DFT results

crystal	space group	case	functional	remark	result
tetragonal FeAl	P4/mmm, #123	(102) face	r2SCAN	-	WF 4.39 eV
monoclinic Cs<sub>2</sub>Na<sub>2</sub>SnSi<sub>11</sub>As<sub>10</sub>P<sub>2</sub>	Pm, #6	-	G0W0 with spin-orbit coupling	-	calculated E<sub>gap</sub> 2.31 eV
tetragonal Y<sub>4</sub>O<sub>4</sub>TeF<sub>2</sub>	I4/mmm, #139	-	G0W0 with spin-orbit coupling	-	calculated E<sub>gap</sub> 2.46 eV
tetragonal SrMnSi	P4/nmm, #129	-	r²SCAN+rVV10	-	formation energy per atom -0.13 eV atom⁻¹
monoclinic MgAl<sub>6</sub>O<sub>10</sub>	Cm, #8	-	r2SCAN	-	shear modulus G 112 GPa; modulus of elasticity 286 GPa
Sc4ZrN4	C2/m	pair: Sc Zr	PET-MAD, in a cluster expansion on structures that the potential relaxed and DFT didn't	-	ordering energy from an MLIP-based cluster expansion 7 meV atom⁻¹
rhombohedral Fe<sub>5</sub>Al<sub>8</sub>	R-3m, #166	-	r2SCAN	-	shear modulus G 70 GPa; modulus of elasticity 179 GPa
KBa3Sn2TaO10	I4mm	-	HSE06	-	calculated E<sub>g</sub> (direct) 3.35 eV
triclinic Ba<sub>2</sub>V<sub>2</sub>O<sub>7</sub>	P-1, #2	-	HSE06, of the electrons alone, at long wavelengths	-	Δn 0.048; index of refraction 1.793
trigonal CsZr<sub>9</sub>Se<sub>12</sub>	P31m, #157	no spin	r2SCAN	-	calculated E<sub>gap</sub> 0.00 eV
CuPd7S8	Pm	-	r2SCAN	-	maximum local magnetic moment 0.22 μ_B; magnetisation μ<sub>0M</sub> 0.00 T; magnitude of the spin polarisation P at the Fermi energy 0.00 %; energy of the lowest non-ferromagnetic order relative to the ferromagnetic state -12 meV per magnetic atom
hexagonal Zr<sub>2</sub>AlN	P6<sub>3</sub>/mmc, #194	(10-11) face	r2SCAN	-	surface energy 1.74 J/m2
rhombohedral Cu<sub>15</sub>Zr<sub>16</sub>N<sub>16</sub>S<sub>16</sub>	R3m, #160	element: Cu, temperature: 600, vacancies: 0	PET-MAD corrected by r²SCAN, by classical dynamics	-	log₁₀ D*_Cu (600 K, perfect crystal, value or upper limit) -5.63 log₁₀ of cm²/s; Cu diffusion activation energy E<sub>a</sub> (pristine crystal, MD with a DFT-corrected MLIP) 0.26 eV
rhombohedral Rb<sub>2</sub>BaO<sub>2</sub>	R-3m, #166	-	r²SCAN+rVV10	-	volume per atom 25.0 Å3/atom
orthorhombic CdIn<sub>3</sub>GeN<sub>5</sub>	C222<sub>1</sub>, #20	-	HSE06	-	calculated E<sub>gap</sub> 0.95 eV
tetragonal YCu<sub>16</sub>In<sub>8</sub>B<sub>7</sub>Se<sub>32</sub>	P-4, #81	temperature: 300	Boltzmann equation in r²SCAN	-	orientation-averaged phonon thermal conductivity at 300 K from r²SCAN Boltzmann transport calculations 0.98 W/mK; lowest directional κ<sub>L</sub> at 300 K (r2SCAN, phonon BTE) 0.96 W/mK; κ<sub>L</sub>,max/κ<sub>L</sub>,min at 300 K (r2SCAN, BTE) 1.06; average frequency-normalised phonon linewidth at 300 K (Boltzmann transport, r2SCAN) 4.12 %; wave-like tunneling fraction of the lattice thermal conductivity at 300 K from the Boltzmann transport equation with r2SCAN 28.21 %
NbNi6Al	P4/mmm	-	r2SCAN	-	bulk modulus B 216 GPa
Ga3BO6	Pnma	-	r2SCAN	-	self-trapping energy for holes 0.81 eV; self-trapped hole level depth 2.02 eV
RhCu12Ga3	P4/mmm	-	r2SCAN	-	formation energy per atom -0.12 eV atom⁻¹
hexagonal Hf<sub>2</sub>InN	P6<sub>3</sub>/mmc, #194	(10-10) face	r2SCAN	-	surface energy 1.52 J/m2
LiBaAl3N4	P42/m	-	an estimate of Ce³⁺'s light (r²SCAN+U ΔSCF and a learned potential's force constants, scaled to measurement)	-	estimated Ce³⁺ 5d–4f photoluminescence (PL) energy 2.07 eV
tetragonal BaRh<sub>5</sub>P<sub>3</sub>	P4/nmm, #129	-	r2SCAN	-	bulk modulus B 75 GPa
Zr7Co4As8	F-43m	(310) surface, no spin	r2SCAN	-	surface energy 1.58 J/m2
SrNiO2	Pmmm	-	r²SCAN+U	-	bulk modulus B 119 GPa
triclinic GdAg<sub>24</sub>InAl<sub>6</sub>F<sub>48</sub>	P1, #1	-	r2SCAN	the magnetic order is undecided	maximum local magnetic moment 6.86 μ_B; magnetisation μ<sub>0M</sub> 0.08 T; energy of the lowest non-ferromagnetic order relative to the ferromagnetic state 0.0 meV per magnetic atom
YMn26Co27	No. 221	-	r2SCAN	-	maximum local magnetic moment 3.15 μ_B; magnetisation μ<sub>0M</sub> 1.97 T; magnitude of the spin polarisation P at the Fermi energy 77 %; energy of the lowest non-ferromagnetic order relative to the ferromagnetic state 15 meV per magnetic atom
Sn(SO4)2	Pa-3	-	HSE06	-	calculated E<sub>gap</sub> 4.03 eV
BaHf2Al20	Fd-3m	-	r2SCAN	-	volumetric mass density 4.08 g/cm^3; energy above the lowest-energy combination of other phases 86 meV atom⁻¹; cohesive energy per atom 3.89 eV atom⁻¹; total DOS at the Fermi energy 0.27 per eV per atom
rhombohedral CoMn<sub>2</sub>Rh<sub>3</sub>O<sub>8</sub>	R-3m, #166	-	r2SCAN	-	formation energy per atom -1.32 eV atom⁻¹
orthorhombic LuTeBr	Pmmn, #59	(001) face	r2SCAN	-	ionization energy 5.53 eV
tetragonal HfSn<sub>2</sub>O<sub>6</sub>	P4<sub>2</sub>/mnm, #136	-	HSE06	-	calculated E<sub>gap</sub> 4.21 eV
Li12Mo6O23Se	P1	(1-10) surface	r2SCAN	-	surface energy 0.39 J/m2